Calculated properties

Q: What does HSEsol give for ZrPdZnIn [#44]?
A: The average DOS within approximately ±0.4 eV of the Fermi level is 0.296 states/eV per atom.

Q: What does r2SCAN give for Zr2NbN3 [P-3m1]?
A: The V/N is 12 Å3/atom.

Q: What does HSE06 give for Sc5GaN6 [#10]?
A: The calculated lowest direct bandgap is 1.343 eV and the hole conductivity effective mass (directional harmonic mean) is 0.406 mₑ.

Task: estimate the r2SCAN+SOC result for RhPt2Sn2 [#164].
Answer: ΔH_f -0.3 eV per atom

Task: estimate the HSE06+D3(BJ) result for TiSnPtTe6 [#156].
Answer: B_0 53 GPa

Task: estimate the HSE06 result for Pb5S2Se3 [I4/mmm].
Answer: V/N 28 Å3/atom

Q: What does PBEsol give for La3PdAl3Si2 [P-62m] (remark: without LO-TO splitting)?
A: The highest phonon wavenumber at q = 0 (without LO–TO splitting) is 289 cm⁻¹.

Q: What does r2SCAN give for zincblende gallium phosphide (remark: without LO-TO splitting)?
A: The highest phonon wavenumber at q = 0 (without LO–TO splitting) is 362 cm⁻¹.
As measured, GaP (F-43m) has a highest zone-centre phonon of 364.2 cm⁻¹ (far-infrared ellipsometry).

Q: What does rVV10 give for 1T-palladium diselenide [#164]?
A: The V/N is 21 Å3/atom.
Experimentally, PdSe2 (Pbca) has a volume of 21.20 Å³/atom (diffraction).

Q: What does LDA give for LiTaOsGe [#216]?
A: The calculated lowest direct bandgap is 1.632 eV.

Q: What does BEEF-vdW give for Ti2VSi2 [P4/mbm] (-1% uniaxial strain along [110])?
A: The calculated electronic band gap is 0.0 eV.

Task: estimate the PET-MAD-S 1.6 (machine-learned potential) result for MoSi2-type Zr2Pd [#139] (sheared by +1.5% between the [110] and [001] axes) (remark: without LO-TO splitting).
Answer: highest phonon wavenumber at q = 0 (without LO–TO splitting) 209 cm⁻¹

Q: What does r2SCAN+D3(BJ) give for SnHg2Zn2Te5 [#160]?
A: The ΔH_f is -0.2 eV per atom.

Q: What does vdW-DF give for LiCuGa2Se4 [#82]?
A: The Debye characteristic temperature from elastic data is 232.5 K.

Task: estimate the PBEsol+DMFT result for 3R-NbSe2 [R3m].
Answer: largest persistent d-electron local moment in the paramagnet 0.274 μB, maximum short-time (τ = 0) d-shell moment 1.714 μB and quasi-particle mass in units of the bare band mass 1.194

Task: estimate the r2SCAN+rVV10 result for Co2NiCu3Sn6 [R-3].
Answer: calculated electronic band gap 0.0 eV